Computed values

As measured, unstrained ZrCr2 (Fd-3m) has a volume of 15.65 Å³/atom (diffraction).
Task: estimate the PET-OMAD-S (machine-learned potential) result for C15 ZrCr2 (-1.5% biaxial strain parallel to (111)).
Answer: V/N 14.5 A^3/atom

Task: estimate the BEEF-vdW result for V8Ge (space group I4/mmm).
Answer: V/N 13.6 A^3/atom

Task: estimate the PBEsol result for LiS8 (space group Cm) (at 1.5 GPa).
Answer: V/N 19.5 A^3/atom

Task: estimate the r2SCAN+D3(BJ) result for AlSbSiS (space group P3m1, No. 156).
Answer: V/N 25.4 A^3/atom

Q: What does HISS give for La4AsS7 (space group P-4m2, No. 115)?
A: The V/N is 22.7 A^3/atom.

Q: What does SevenNet-l3i5 (machine-learned potential) give for Al7As3P4 (space group R3m)?
A: The V/N is 21.9 A^3/atom.

Task: estimate the HSE06 result for Sr2Ca2P2Se (space group I4/mmm) (at 1 GPa).
Answer: V/N 30.4 A^3/atom

Q: What does vdW-DF3-opt2 give for Mo3S4Te2 (space group P3m1, No. 156) (-3% biaxial strain parallel to (0001))?
A: The V/N is 19.7 A^3/atom.

Task: estimate the PET-MAD-S 1.6 (machine-learned potential) result for CaAu4P2 (space group R-3m).
Answer: V/N 19.1 A^3/atom

Task: estimate the rev-vdW-DF2 result for ordered Sn2.5Si0.5C2 (space group R3m, No. 160) (at a pressure of 4 GPa).
Answer: V/N 16.5 A^3/atom

Q: What does PET-MAD-S 1.6 (machine-learned potential) give for TlIF6 (space group R-3m)?
A: The V/N is 18.2 A^3/atom.

Q: What does PBEsol give for CoAgAu5 intermetallic (space group R3m, No. 160) (collinear AFM, moments changing sign from one (0001) plane to the next)?
A: The V/N is 16.2 A^3/atom.

Q: What does EAM (force field) give for TiW7 intermetallic (space group P4/mmm, No. 123)?
A: The V/N is 16.0 A^3/atom.

Task: estimate the r2SCAN result for the ruthenium silicide Ru8Si (space group I4/mmm, No. 139).
Answer: V/N 13.5 A^3/atom

Task: estimate the CHGNet 0.3.0 (machine-learned potential) result for the nickel copper oxide NiCu3O6 (space group Cmmm, No. 65).
Answer: V/N 10.0 A^3/atom

Q: What does PBEsol give for In2SiO5 (space group Pnma)?
A: The V/N is 13.4 A^3/atom.

As measured, unstrained Y2NCl3 (C2/m) has a volume of 21.86 Å³/atom (diffraction).
Q: What does PBEsol give for β-Y2NCl3 (-1.2% [010] uniaxial strain)?
A: The V/N is 22.1 A^3/atom.

Task: estimate the r2SCAN result for ordered Ga0.5Al0.5As0.25Sb0.75 (space group Fmm2, No. 42) (Amm2 site ordering).
Answer: V/N 27.5 A^3/atom

As measured, unstrained CaSiO3 (P-1) has a volume of 12.56 Å³/atom (diffraction).
Task: estimate the WC result for cubic CaSiO3 perovskite (space group Pm-3m, No. 221) (-2.25% biaxial strain parallel to (001)).
Answer: V/N 9.0 A^3/atom

Task: estimate the PBEsol result for the strontium tantalum oxide SrTaO3 (space group I4/mcm, No. 140).
Answer: V/N 12.9 A^3/atom

Task: estimate the r2SCAN+rVV10 result for C6H18Si2Se (space group C2/c, No. 15).
Answer: V/N 10.1 A^3/atom

Q: What does TM give for Rh3Cu2 intermetallic (space group R-3m, No. 166)?
A: The V/N is 12.9 A^3/atom.

Task: estimate the LDA result for AgCu3Zn4 intermetallic (space group P4/mmm, No. 123) (+1.5% [001] uniaxial strain).
Answer: V/N 12.5 A^3/atom

Task: estimate the MACE-MPA-0 (machine-learned potential) result for the rubidium telluride RbTe (space group Pbam, No. 55) (+1.6% [100] uniaxial strain).
Answer: V/N 43.4 A^3/atom